Computed values

## zinc-blende InP [F-43m]
HSE06 results
formation energy: -0.3 eV/atom
experiment: formation enthalpy = -75 kJ/mol (298 K, thermochemical tables)

## Be₄Si₂O₇(OH)₂ [#36]
HSEsol results
formation energy: -2.7 eV/atom